Q: What does DFT (PBEsol) give for the (101̄0) surface plane of GaN (8.3 Å thick film)?
A: The surface energy σ is 1.75 J m⁻².

Q: What does r2SCAN meta-GGA give for a neutral missing Sn atom (v_Sn) (site 1 of 3) in Sn₃Si₇ (space group Cm, #8) (30-atom simulation cell) (remark: doubtful: the moment doesn't fit the electron count, so bands are partly filled on this k-mesh)?
A: The calculated energy of the lowest unoccupied state relative to the highest occupied state is 0.000 eV.

Q: What does DFT (PBEsol) give for the (100) surface plane of BaSrZr₂O₆ (space group I4̄2m, #121) (5.8 Å thick film)?
A: The surface energy σ is 1.01 J m⁻².

Task: estimate the PBE+D3 result for Na₃SbO₄ (space group P2/c, #13) (remark: doubtful: it includes the strain energy of another functional's geometry).
Answer: E_f -1.70 eV/atom
Experiment gives Na3SbO4 (phase not stated) a formation enthalpy of -352 kcal/mol (298 K).

Q: What does DFT (PBEsol) give for Sr₂TiNbO₆ (space group I4/m, #87)?
A: The unit-cell parameter a is 5.574 Å and the unit cell dimension c is 7.944 Å.

Q: What does PET-MAD-S 1.6 (machine-learned potential) give for Al₃BN₄ (space group P6̄m2, #187) (remark: doubtful: it includes the strain energy of another functional's geometry)?
A: The alloy formation enthalpy from the P6̄m2 parent compounds BN and AlN is 457.5 meV atom⁻¹.

Task: estimate the DFT (PBE) result for the (100) surface plane of GaAlN₂ (space group Pmn2₁, #31) (9.4 Å thick film) (remark: doubtful: it includes the strain energy of another functional's geometry).
Answer: surface energy σ 1.95 J m⁻²

Task: estimate the r2SCAN meta-GGA result for Cs₂PtF₆ (space group Fm3̄m, #225).
Answer: E_f -2.41 eV/atom

Task: estimate the r2SCAN meta-GGA result for the (110) surface plane of TaTiAl₈ (space group P2/m, #10) (7.6 Å thick film).
Answer: WF 4.24 eV

Q: What does RPBE give for the (100) surface plane of Y₃Ag₂ (space group P4/mbm, #127) (12.5 Å thick film)?
A: The calculated E_gap is 0.00 eV.

Task: estimate the r2SCAN+rVV10 result for C40 NbSi₂ (space group P6₂22, #180) (remark: doubtful: it includes the strain energy of another functional's geometry).
Answer: E_f -0.56 eV/atom
Experimentally, it has a formation enthalpy of -0.477 eV/atom (298 K).

Q: What does DFT (PBE) give for CaPd₅ (space group P6/mmm, #191)?
A: The mean atomic volume is 18.4 Å^3/atom.
As measured, CaPd5 (P6/mmm) has a volume of 16.15 Å³/atom (diffraction).

Task: estimate the r2SCAN+D3(BJ)-ATM result for a 2D slab of MoPBr (space group P6₃mc, #186) (2-layer-thick film).
Answer: energy of cleavage 0.80 J m⁻²

Task: estimate the rev-vdW-DF2 result for HfSnW2O10 (space group Cm) (remark: doubtful).
Answer: effective mass of electrons 0.62 m_e

Q: What does DFT (PBEsol) give for a neutral Ti vacancy in FeTi (space group Pm-3m) (32-atom cell)?
A: The density of electronic states g(E) within roughly 0.4 eV on either side of the Fermi level is 0.508 states/eV per atom.

Q: What does DFT (PBEsol) give for the (010) surface plane of Nb₂AsP (space group Pc, #7) (4.8 Å thick film)?
A: The mean nearest-neighbour distance is 2.507 Å, the z_max − z_min of the slab's atomic positions is 4.029 Å and the minimum interatomic distance is 2.432 Å.

Task: estimate the DFT (PBE) result for the (100) surface plane of ScCo₂Si₂ (space group I4/mmm, #139) (3.7 Å thick film).
Answer: density of electronic states g(E) within roughly 0.2 eV on either side of the Fermi level 0.910 states/eV per atom

Q: What does HSE06@PBE give for the (100) surface plane of In₃P₂As (space group I4̄m2, #119) (4.2 Å thick film)?
A: The calculated min. direct gap is 2.329 eV.

Q: What does DFT (PBEsol) give for the (112̄0) surface plane of CsICl₂ (space group R3̄m, #166) (12.0 Å thick film)?
A: The E_vac − E_CBM is 3.59 eV.

Task: estimate the PET-OMAD-S (machine-learned potential) result for Cd3ZnS2Se2 (space group Cm).
Answer: E_f -0.62 eV/atom

Task: estimate the DFT-LDA result for a 2D slab of GeBiSbTe₄ (space group R3m, #160) (number of layers: 1).
Answer: calculated min. direct gap 0.578 eV
Measurements on bulk GeBiSbTe4 (trigonal, R-3m) find a band gap of 0.2 eV.

Q: What does HSE06@PBE give for the (0001) surface of rhombohedral YOF (space group R-3m) (12.5 Å film)?
A: The calculated min. direct gap is 6.572 eV.
In experiments on bulk YOF (R-3m), the band gap is 7.2 eV (powder).

Q: What does DFT (PBE) give for Ni₂GeNb (space group Pmmn, #59)?
A: The mean atomic volume is 13.6 Å^3/atom.

Q: What does DFT-LDA give for a sheet of Pt4SeS7 (space group P3m1) (1 layer) (remark: doubtful)?
A: The ionization potential (IP) is 6.24 eV.

Q: What does DFT (PBEsol) give for Fe₂NiAl₃ (space group P3̄m1, #164)?
A: The compression modulus is 188 GPa.

Task: estimate the r2SCAN meta-GGA result for a neutral interstitial O atom (Oᵢ) in KMgBi (space group P4/nmm, #129) (24-atom supercell, referenced to the pure elements).
Answer: E_f -2.64 eV

Q: What does EAM (force field) give for the (010) surface plane of CrB-type ZrNi (10.0 Å thick film)?
A: The surface energy σ is 2.03 J m⁻².

Task: estimate the DFT (PBE) result for the (001) surface of rock-salt ZrC (space group Fm-3m) (7.1 Å film).
Answer: WF 3.78 eV
As measured, ZrC (Fm-3m) has a work function of 3.8 eV.

Task: estimate the DFT (PBEsol) result for the (110) surface plane of NiCu₂Al (space group F4̄3m, #216) (6.0 Å thick film).
Answer: mean nearest-neighbour distance 2.432 Å, z_max − z_min of the slab's atomic positions 4.179 Å and minimum interatomic distance 2.387 Å

Q: What does MACE-MPA-0 (machine-learned potential) give for the (001) surface of TiO2 (space group Pnma) (9.1 Å film) (remark: doubtful)?
A: The surface energy σ is 0.84 J m⁻².
Experiment gives TiO2 (rutile, P42/mnm) a mean surface energy of 2.2 J/m² (surface enthalpy).

Q: What does rSCAN give for a 2D slab of 2H-WSSe (3-layer-thick film) (remark: doubtful)?
A: The E_vac − E_CBM is 3.41 eV.

Q: What does DFT (PBEsol) give for Sb on the Te site (Sb_Te) (site 1 of 2) in Pb₅SSe₂Te₂ (space group Cm, #8) (site fraction 1/6)?
A: The calculated maximum bandgap in the neighbourhood of the Fermi energy is 0.260 eV and the calculated energy of the lowest unoccupied state relative to the highest occupied state is 0.000 eV.